formula	symmetry	experiment	functional	remark	result
Mg3Mn2O7	Cmc2_1	-	r2SCAN+U	-	largest site-resolved magnetic moment 2.60 μB; J_s 0.62 T; energy change from FM to the most stable non-FM ordering 2 meV per magnetic atom
tetragonal spinel magnesium manganite	-	MgMn2O4 (phase not stated): saturation moment per atom 0.029 μB (4.2 K, approximate)	r2SCAN+U	-	largest site-resolved magnetic moment 3.33 μB; J_s 0.00 T; energy change from FM to the most stable non-FM ordering -46 meV per magnetic atom
MnZr2O6	C2/m	-	r2SCAN+U	-	largest site-resolved magnetic moment 2.74 μB; J_s 0.36 T; energy change from FM to the most stable non-FM ordering 1 meV per magnetic atom
Ca6Cr2HN6	R-3	-	DFT (r2SCAN)	the magnetic order is undecided	largest site-resolved magnetic moment 1.04 μB; J_s 0.00 T
CoSi2Ta2	C2/m	-	DFT (r2SCAN)	-	largest site-resolved magnetic moment 0.61 μB; J_s 0.00 T; Fermi-level spin polarization magnitude 0.00 %; energy change from FM to the most stable non-FM ordering -20 meV per magnetic atom
ClCuO3Sr2	P4/nmm	-	r2SCAN+U+rVV10	-	largest site-resolved magnetic moment 0.78 μB; J_s 0.00 T; energy change from FM to the most stable non-FM ordering -124 meV per magnetic atom
SrNi2V2O8	I41cd	-	r2SCAN+U	-	largest site-resolved magnetic moment 1.68 μB; J_s 0.00 T; energy change from FM to the most stable non-FM ordering -15 meV per magnetic atom
CoPO4 (cobalt(III) phosphate)	Cc	CoPO4 (Pnma): ordered moment 3.1 μB (for Co, neutron powder diffraction)	r2SCAN+U	-	largest site-resolved magnetic moment 2.90 μB; J_s 0.00 T; energy change from FM to the most stable non-FM ordering -14 meV per magnetic atom
Ba4SnSb	I41/amd	-	r2SCAN+rVV10	-	largest site-resolved magnetic moment 0.05 μB; J_s 0.04 T; Fermi-level spin polarization magnitude 45 %
BaCaFeN2	C2/m	-	DFT (r2SCAN)	-	largest site-resolved magnetic moment 2.49 μB; J_s 0.00 T; energy change from FM to the most stable non-FM ordering -344 meV per magnetic atom
GdRuO4	C2/c	-	DFT (r2SCAN)	-	largest site-resolved magnetic moment 6.85 μB; J_s 0.00 T; energy change from FM to the most stable non-FM ordering -25 meV per magnetic atom
perovskite sodium iron trifluoride	-	ordered moment 4.246 μB (for Fe, 2 K, neutron powder diffraction)	r2SCAN+U	-	largest site-resolved magnetic moment 3.44 μB; J_s 0.00 T; energy change from FM to the most stable non-FM ordering -25 meV per magnetic atom